First-principles data

At the revTPSS level, PdH (Fm-3m) shows a length of lattice vector a of 4.081 angstrom. Experimentally, it has a = 4.09 Å (powder, 77 K).